Computed values

rVV10 gives rhombohedral tin sesquioxide (Sn2O3) (R-3, #148) (+2.4% biaxial (0001) strain at constant perpendicular cell length) a calculated VBM–CBM gap of 2.23 eV. PBEsol gives tetragonal ordered Cd0.25Hg0.25Zn0.5S (P-42m, #111) (+1.8% [110]/[001] shear strain) an E_strain of 0.747 meV atom⁻¹ and a tangential stress of 0.606 GPa. SevenNet-0 (machine-learned potential) predicts that SrCaZr2O6 (Pmc21) has a mean atomic volume of 13.8 A^3/atom. PBEsol gives tetragonal LuSi2NbO8 (I-4m2, #119) a n_avg (long-wavelength limit, mean over directions) of 2.131 and a signed birefringence (nε − nω) of 0.083. r2SCAN gives Co2NiSi3P6 (C2) (at 4 GPa) an a of 11.74 Å, a unit cell dimension b of 4.903 Å, a c of 7.246 Å, a calculated density of 3.852 g/cm^3, a mean distance to the closest neighbouring atom of 2.160 Å and a shortest bond length from P to its first coordination sphere of 2.129 Å. HSE06 predicts that MgCd3S4 (P-43m) (-1.6% biaxial strain in the (001) plane) has a mean atomic volume of 24.5 A^3/atom. HSE06 gives rhombohedral CoPtGe2Si2 (R-3m, #166) a mean atomic volume of 15.1 A^3/atom. PBEsol gives tetragonal LaTi2Al4 (I4/mmm, #139) a bulk modulus K of 88 GPa. PBEsol predicts that CoCuSn8 (C222) has a bulk modulus K of 66 GPa. PBEsol predicts that Mg2Zn3CdS2Se4 (P1) (-1.5% biaxial strain in the (100) plane) has a mean atomic volume of 22.9 A^3/atom. HSE06 predicts that hcp cadmium metal has a mean atomic volume of 22.1 A^3/atom. Experiment gives Cd (P63/mmc) a volume of 21.59 Å³/atom (diffraction). MACE-MPA-0 (machine-learned potential) gives CsPbInCl6 (P312) a stiffness matrix element C44 of 3.85 GPa, a Poisson's ratio (Voigt–Reuss–Hill average) of 0.320, a longitudinal wave speed cL in a polycrystal of 2.176 km/s, a polycrystalline transverse sound velocity of 1.120 km/s and a Debye temperature from elastic constants of 109.4 K. r2SCAN+D3(BJ) predicts that trigonal VMoSSe3 (P3m1, #156) (at the lattice parameters of TaMoSSe3) has a mean distance to the closest neighbouring atom of 2.483 Å and an average distance from the V site to its 6 nearest neighbors of 2.493 Å. TASK predicts that orthorhombic ordered In0.25Ga0.75P0.5Sb0.5 (Amm2, #38) (at the lattice parameters of InGa3P2As2) has a calculated minimum direct band gap of 0.767 eV. r2SCAN+SOC predicts that orthorhombic MgScZnGa (Pmmm, #47) has a formation energy from the elements of -0.40 eV atom⁻¹. BLYP predicts that rhombohedral Sc4Zn3Si (R-3m, #166) has a N(E) within ~0.2 eV of EF of 0.730 states/eV per atom. LDA gives GaSbO4 (P21/c) a formation energy from the elements of -1.73 eV atom⁻¹. r2SCAN gives monoclinic Ca2SnPtO6 (C2/m, #12) an average distance d_avg from Pt to the 6 nearest atoms of 2.046 Å and an average distance d_avg from Sn to the 6 nearest atoms of 2.088 Å. SOGGA gives rhombohedral CsTlO2 (R3m, #160) (remark: without LO-TO splitting) a top zone-centre optical mode of 402 1/cm. rev-vdW-DF2 gives cubic Zr3Sb (Pm-3m, #221) (at the lattice parameters of Ti3Sb) a N(E) within ~0.2 eV of EF of 1.249 states/eV per atom and a mean magnitude of the group velocity on the Fermi surface of 3.785 10⁵ m/s. PBEsol predicts that orthorhombic Rb2VI3F (Immm, #71) has a magnetization M of 0.43 Bohr magnetons per atom. HSE03 predicts that trigonal NbGaF6 (P312, #149) (-0.8% isotropic strain within the (0001) plane) has a calculated VBM–CBM gap of 3.83 eV. GFN1-xTB (tight binding) gives tetragonal Pt8Cu (I4/mmm, #139) a mean atomic volume of 16.8 A^3/atom. rVV10 gives RuAlCl6 (R-3m) (+2% uniaxial strain along [0001], other dimensions held) (remark: not the ground state; doubtful: the run may have ended in a false, metastable or unconverged electronic or spin state) a highest Γ-point phonon frequency of the simulation cell of 482.9 1/cm.